Computed values

wurtzite CdS, +2% biaxial strain in the (10-10) plane / AM05 / E(ε) − E(0): 5.020 meV/atom / mean in-plane stress σ∥ (positive = tensile): 1.630 GPa
cubic double perovskite Sr2AlNbO6, +0.75% biaxial strain in the (111) plane / HSE06 (remark: doubtful) / mh* (harmonic average over directions): 1.123 m₀
tantalum tungsten molybdenum phosphide TaW4MoP6 (space group P3m1) / PET-MAD-S 1.6 (machine-learned potential) (remark: without LO-TO splitting) / maximum zone-center phonon frequency (no LO-TO splitting): 514 1/cm
MgCdTe2 (space group P-3m1) / r²SCAN-L / volume per atom: 27.3 Å^3/atom
Na2Al2As3 (space group P21/c), -1.2% biaxial strain in the (010) plane / r2SCAN / volume per atom: 22.3 Å^3/atom [expt.: unstrained Na2Al2As3 (P21/c): volume 22.70 Å³/atom (diffraction)]
iridium platinum cobalt silicide IrPtCo6Si4 (space group Pm), +1% biaxial strain in the (001) plane / PET-OMat-S (machine-learned potential) / volume per atom: 11.9 Å^3/atom
Si (space group C2/m), +2.4% biaxial strain in the (010) plane / r2SCAN (remark: without LO-TO splitting) / maximum zone-center phonon frequency (no LO-TO splitting): 516 1/cm [expt.: unstrained Si (diamond cubic, Fd-3m): highest zone-centre phonon 520 cm⁻¹ (single crystal, micro-Raman)]
FeIr3 intermetallic (space group Pm-3m) / LDA (remark: not the ground state; doubtful) / second-order elastic constant C44: 306.5 GPa / isotropic Poisson ratio (VRH): 0.229 / isotropic aggregate VP: 5.989 km/s / speed of sound (shear waves, polycrystal): 3.552 km/s / θD from the mean sound velocity: 499.5 K
molybdenum nitride MoN (space group I4/mmm), on the lattice of CrN / LDA / density of states N(E) averaged over approximately EF ± 0.4 eV: 0.633 states/eV per atom
C2H3N (space group P2_1/c) / rVV10 / volume per atom: 9.7 Å^3/atom [expt.: volume 9.72 Å³/atom (293 K, diffraction)]
bcc Fe (space group Im-3m) / PBEsol / volume per atom: 10.8 Å^3/atom [expt.: volume 11.70 Å³/atom (8 K, diffraction)]
Mo4Rh8Co3Ni intermetallic (space group Cm), -1% biaxial strain in the (010) plane / HSE06 (remark: doubtful) / E(ε) − E(0): 3.987 meV/atom / mean in-plane stress σ∥ (positive = tensile): -4.854 GPa
TiNi5 intermetallic (space group P6_3/mmc) / r2SCAN / calculated Eg: 0.00 eV
PbZnTe2 (space group P4/mmm) / BEEF-vdW / formation energy per atom: 0.00 eV per atom
double perovskite Ba2FeMoO6 / LAK / net spin moment: 0.40 μB per atom [expt.: saturation moment per atom 0.36 μB (powder, SQUID magnetometry)]
In3Ga3AsP5 (space group Pm) / PBEsol / formation energy per atom: -0.21 eV per atom
HfTiRuNi (space group P4mm) / r2SCAN / formation energy per atom: -0.59 eV per atom
RhPtAgAl intermetallic (space group F-43m) / TM / volume per atom: 14.9 Å^3/atom
rhodium copper fluoride RhCuF6 (space group C2/m), C2/m order with 33% unlike pairs / r²SCAN+rVV10 / volume per atom: 11.9 Å^3/atom
LiSbO3 (space group R-3c) / HSE06 / calculated lowest direct band-gap energy E_dir: 3.890 eV
uranium iron silicide UFe2Si2 (space group I4/mmm), +2.25% biaxial strain in the (001) plane / PBEsol (remark: doubtful; without LO-TO splitting) / maximum zone-center phonon frequency (no LO-TO splitting): 474 1/cm
pavonite (AgBi3S5), +1.5% biaxial strain in the (100) plane / PET-MAD-S 1.6 (machine-learned potential) / volume per atom: 25.5 Å^3/atom [expt.: unstrained AgBi3S5 (C2/m): volume 24.56 Å³/atom (293 K, diffraction)]
C6H6S6 (space group P2_1/c), at 6 GPa / TASK (remark: doubtful) / mh* (harmonic average over directions): 1.839 m₀
ordered Sc4.5In1.5N (space group P-3m1) / PET-MAD-S 1.6 (machine-learned potential) / formation energy per atom: -1.01 eV per atom